DFT results

Task: estimate the r²SCAN+U result for NaYVWO$_{6}$ (P2$_{1}$).
Answer: maximum atomic magnetic moment μ$_{max}$ 1.51 μ_B, μ$_{0M}$ 0.00 T and magnetic energy difference ΔE = E$_{other}$ − E$_{FM}$ (lowest-energy other order) -1.2 meV per magnetic atom

Q: What does DFT-r2SCAN give for Co$_{4}$Ni$_{8}$Ga (C2/m)?
A: The maximum atomic magnetic moment μ$_{max}$ is 2.00 μ_B, the μ$_{0M}$ is 1.01 T, the Fermi-level spin polarization magnitude is 60 % and the magnetic energy difference ΔE = E$_{other}$ − E$_{FM}$ (lowest-energy other order) is 31 meV per magnetic atom.

Q: What does r²SCAN+U give for Ba$_{3}$Mo$_{2}$O$_{8}$ (C2/c) (remark: the magnetic order is undecided)?
A: The maximum atomic magnetic moment μ$_{max}$ is 0.43 μ_B, the μ$_{0M}$ is 0.11 T and the magnetic energy difference ΔE = E$_{other}$ − E$_{FM}$ (lowest-energy other order) is -0.5 meV per magnetic atom.

Q: What does DFT-r2SCAN give for Co$_{2}$Pt (Pnma)?
A: The maximum atomic magnetic moment μ$_{max}$ is 2.14 μ_B, the μ$_{0M}$ is 1.32 T, the Fermi-level spin polarization magnitude is 71 % and the magnetic energy difference ΔE = E$_{other}$ − E$_{FM}$ (lowest-energy other order) is 123 meV per magnetic atom.

Q: What does DFT-PBEsol give for TiTaO$_{4}$ (Pmc2$_{1}$)?
A: The maximum atomic magnetic moment μ$_{max}$ is 0.42 μ_B, the μ$_{0M}$ is 0.15 T, the Fermi-level spin polarization magnitude is 71 % and the magnetic energy difference ΔE = E$_{other}$ − E$_{FM}$ (lowest-energy other order) is 6 meV per magnetic atom.

Task: estimate the DFT-PBEsol result for Ba$_{2}$CeTcO$_{6}$ (Fm$\bar{3}$m).
Answer: maximum atomic magnetic moment μ$_{max}$ 1.37 μ_B, μ$_{0M}$ 0.00 T and magnetic energy difference ΔE = E$_{other}$ − E$_{FM}$ (lowest-energy other order) -89 meV per magnetic atom

Task: estimate the DFT-r2SCAN result for YCoC (Pmmm).
Answer: maximum atomic magnetic moment μ$_{max}$ 1.35 μ_B, μ$_{0M}$ 0.00 T, Fermi-level spin polarization magnitude 0.00 % and magnetic energy difference ΔE = E$_{other}$ − E$_{FM}$ (lowest-energy other order) -63 meV per magnetic atom

Q: What does r²SCANh give for Mg$_{6}$HfV$_{2}$O$_{10}$ (P2$_{1}$/m)?
A: The maximum atomic magnetic moment μ$_{max}$ is 2.09 μ_B, the μ$_{0M}$ is 0.00 T and the magnetic energy difference ΔE = E$_{other}$ − E$_{FM}$ (lowest-energy other order) is -292 meV per magnetic atom.

Q: What does DFT-r2SCAN give for LuMn$_{4}$Be$_{10}$SiAs$_{9}$ (Cm)?
A: The maximum atomic magnetic moment μ$_{max}$ is 4.34 μ_B, the μ$_{0M}$ is 0.00 T and the magnetic energy difference ΔE = E$_{other}$ − E$_{FM}$ (lowest-energy other order) is -46 meV per magnetic atom.

Task: estimate the DFT-r2SCAN result for VMnCo$_{4}$GaSi (I4$_{1}$md).
Answer: maximum atomic magnetic moment μ$_{max}$ 3.28 μ_B, μ$_{0M}$ 0.90 T, Fermi-level spin polarization magnitude 100 % and magnetic energy difference ΔE = E$_{other}$ − E$_{FM}$ (lowest-energy other order) 162 meV per magnetic atom

Task: estimate the DFT-r2SCAN result for Cu3GeO4 (C2/m) (remark: the magnetic order is undecided).
Answer: maximum atomic magnetic moment μ$_{max}$ 0.65 μ_B, μ$_{0M}$ 0.13 T and magnetic energy difference ΔE = E$_{other}$ − E$_{FM}$ (lowest-energy other order) 0.0 meV per magnetic atom

Task: estimate the DFT-r2SCAN result for SmMnGa (Pnma) (remark: 4f moments left out).
Answer: maximum atomic magnetic moment μ$_{max}$ 3.95 μ_B, μ$_{0M}$ 0.00 T, Fermi-level spin polarization magnitude 0.00 % and magnetic energy difference ΔE = E$_{other}$ − E$_{FM}$ (lowest-energy other order) -66 meV per magnetic atom

Task: estimate the DFT-r2SCAN result for vanadium dioxide(M).
Answer: maximum atomic magnetic moment μ$_{max}$ 0.86 μ_B, μ$_{0M}$ 0.40 T, Fermi-level spin polarization magnitude 100 % and magnetic energy difference ΔE = E$_{other}$ − E$_{FM}$ (lowest-energy other order) 55 meV per magnetic atom

Task: estimate the r²SCAN+U result for FeAlF$_{5}$ (Immm).
Answer: maximum atomic magnetic moment μ$_{max}$ 3.42 μ_B, μ$_{0M}$ 0.00 T and magnetic energy difference ΔE = E$_{other}$ − E$_{FM}$ (lowest-energy other order) -1 meV per magnetic atom

Task: estimate the DFT-r2SCAN result for orthorhombic perovskite calcium iridate.
Answer: maximum atomic magnetic moment μ$_{max}$ 0.46 μ_B, μ$_{0M}$ 0.20 T, Fermi-level spin polarization magnitude 82 % and magnetic energy difference ΔE = E$_{other}$ − E$_{FM}$ (lowest-energy other order) 15 meV per magnetic atom
Experimentally, CaIrO3 (Cmcm) has a saturation moment per atom of 0.008 μB (polycrystal, 5 K, SQUID magnetometry).

Task: estimate the DFT-r2SCAN result for Mn$_{6}$Fe$_{7}$ (R$\bar{3}$m).
Answer: maximum atomic magnetic moment μ$_{max}$ 3.80 μ_B, μ$_{0M}$ 0.00 T and Fermi-level spin polarization magnitude 0.00 %

Q: What does DFT-r2SCAN give for MgSnVO$_{3}$F$_{3}$ (Pmn2$_{1}$) (remark: the magnetic order is undecided)?
A: The maximum atomic magnetic moment μ$_{max}$ is 1.49 μ_B, the μ$_{0M}$ is 0.23 T and the magnetic energy difference ΔE = E$_{other}$ − E$_{FM}$ (lowest-energy other order) is 0.0 meV per magnetic atom.

Q: What does r²SCAN+U give for FeAl2O4 (I41/amd)?
A: The maximum atomic magnetic moment μ$_{max}$ is 3.32 μ_B, the μ$_{0M}$ is 0.00 T and the magnetic energy difference ΔE = E$_{other}$ − E$_{FM}$ (lowest-energy other order) is -15 meV per magnetic atom.

Q: What does r²SCAN+U give for Ra$_{2}$BaCoO$_{4}$(O$_{2}$) (P$\bar{1}$)?
A: The maximum atomic magnetic moment μ$_{max}$ is 2.94 μ_B, the μ$_{0M}$ is 0.00 T and the magnetic energy difference ΔE = E$_{other}$ − E$_{FM}$ (lowest-energy other order) is -5.5 meV per magnetic atom.

Task: estimate the r²SCAN+U result for La$_{3}$TiO$_{6}$ (Cmc2$_{1}$) (remark: the magnetic order is undecided).
Answer: maximum atomic magnetic moment μ$_{max}$ 0.62 μ_B, μ$_{0M}$ 0.07 T and magnetic energy difference ΔE = E$_{other}$ − E$_{FM}$ (lowest-energy other order) 0.0 meV per magnetic atom

Q: What does DFT-r2SCAN give for MnPtAs (F-43m)?
A: The maximum atomic magnetic moment μ$_{max}$ is 4.02 μ_B, the μ$_{0M}$ is 0.89 T, the Fermi-level spin polarization magnitude is 51 % and the magnetic energy difference ΔE = E$_{other}$ − E$_{FM}$ (lowest-energy other order) is 108 meV per magnetic atom.

Q: What does DFT-r2SCAN give for Mg$_{3}$Zn$_{3}$Mn$_{2}$Mo$_{7}$ON$_{14}$ (P3m1)?
A: The maximum atomic magnetic moment μ$_{max}$ is 3.91 μ_B, the Fermi-level spin polarization magnitude is 0.00 % and the magnetic energy difference ΔE = E$_{other}$ − E$_{FM}$ (lowest-energy other order) is -169 meV per magnetic atom.

Task: estimate the DFT-r2SCAN result for BaNi3P7 (R3m).
Answer: maximum atomic magnetic moment μ$_{max}$ 0.65 μ_B, μ$_{0M}$ 0.00 T, Fermi-level spin polarization magnitude 0.00 % and magnetic energy difference ΔE = E$_{other}$ − E$_{FM}$ (lowest-energy other order) -14 meV per magnetic atom

Task: estimate the r²SCAN+rVV10 result for Ba$_{6}$IrO$_{2}$ (C2/c).
Answer: maximum atomic magnetic moment μ$_{max}$ 0.02 μ_B, μ$_{0M}$ 0.02 T and Fermi-level spin polarization magnitude 10 %